First-principles data

Crystal, Symmetry, System, lab value, Functional, Atomic volume [Å³/atom]
w-aluminum nitride, -, at 2.5 GPa, AlN (P63mc) at ambient pressure: volume 10.43 Å³/atom (diffraction), DFT-PBE, 10.5
CdGeBi2, P-4m2, -, -, DFT-PBEsol, 27.2
4H-Ge, P63/mmc, +1% biaxial strain in the (0001) plane, "unstrained Ge (Fd-3m): volume 22.64 Å³/atom (298 K, diffraction)", PW91, 24.5
potassium bromide K2Br3, "R-3c, no. 167", at 4 GPa, -, CHGNet 0.3.0 (machine-learned potential), 30.1
GaAl3PSbAs2, Amm2, +1.2% biaxial strain in the (001) plane, -, DFT-PBE, 24.7
H2TaBiS6, "R3, no. 146", -, -, DFT (LDA), 16.8
cobalt copper silicide CoCuSi2, "Pmn2_1, no. 31", -, -, DFT-PBE, 12.5
Fe-Co-Pd compound FeCo2Pd, "P4mm, no. 99", +3.6% biaxial strain in the (110) plane, -, PET-OMat-S (machine-learned potential), 12.6
niobium nitride, "I4_1md, no. 109", -, NbN (Fm-3m): volume 10.52 Å³/atom (diffraction), DFT (LDA), 10.4
Cd2SSe, "P3m1, no. 156", +0.5% biaxial strain in the (0001) plane, -, PET-OMat-S+D3(BJ) (machine-learned potential), 27.1
indium aluminum nitride InAl2N3, "Cm, no. 8", -, -, PET-OMat-S (machine-learned potential), 12.3
scandium aluminate, "R-3c, no. 167", -, ScAlO3 (Pnma): volume 9.30 Å³/atom (diffraction), DFT-PBEsol, 9.4
BiIn3O6, R3, -, -, SevenNet-0+D3(BJ) (machine-learned potential), 13.8
In3GaN4, Cm, -2.4% biaxial strain in the (100) plane, -, GFN1-xTB (tight binding), 15.6
YLuSbBi, "R3m, no. 160", -, -, DFT-PBE, 29.9
Mg-Y-Ag compound MgY6Ag, "P-6m2, no. 187", -, -, DFT-PBE, 28.9
magnesium zinc oxide MgZnO2, "Cm, no. 8", -2% uniaxial strain along [100], -, PET-MAD-S 1.6 (machine-learned potential), 11.7
vanadium platinum telluride VPtTe4, "P2/m, no. 10", -, -, PBE+D3(BJ), 24.7
HfVN2, P-6m2, +1.2% biaxial strain in the (0001) plane, -, PET-OMat-S (machine-learned potential), 10.3
strontium mercury telluride SrHgTe2, "R-3m, no. 166", -, -, DFT-PBEsol, 32.0
B1 yttrium nitride, -, -1.6% biaxial strain in the (001) plane, unstrained YN (Fm-3m): volume 14.50 Å³/atom (diffraction), SCAN, 14.3
Co-Al compound CoAl2, "Cmmm, no. 65", -, -, DFT (LDA), 12.2
SrAg2ZrSn2, R3m, -1.6% biaxial strain in the (0001) plane, -, MACE-MPA-0 (machine-learned potential), 25.6
CdZn4Te5, I-4m2, -, -, DFT-PBE, 30.8
chromium dioxide, "Pnma, no. 62", no spin, CrO2 (P42/mnm): volume 9.50 Å³/atom (diffraction), DFT-PBEsol, 9.7
titanium molybdenum telluride TiMoTe4, "P2_1/m, no. 11", +1.5% biaxial strain in the (001) plane, -, DFT (LDA), 25.4
O1-nickel dioxide, -, +0.75% biaxial strain in the (0001) plane, -, r2SCAN+rVV10, 9.7
zinc-blende cadmium sulfide, -, at 4 GPa, CdS (F-43m) at ambient pressure: volume 24.81 Å³/atom (diffraction), DFT (LDA), 22.6
Co4GeSi3, R3, +0.5% biaxial strain in the (0001) plane, -, GFN1-xTB (tight binding), 11.6
CSi7, "Pm, no. 6", -, -, MACE-MPA-0 (machine-learned potential), 17.7
HgZnAsI, "P3m1, no. 156", -, -, PBEsol+D3(BJ), 27.9
Ag2CdGeSe4, Aem2, -, -, PET-OMat-S (machine-learned potential), 27.4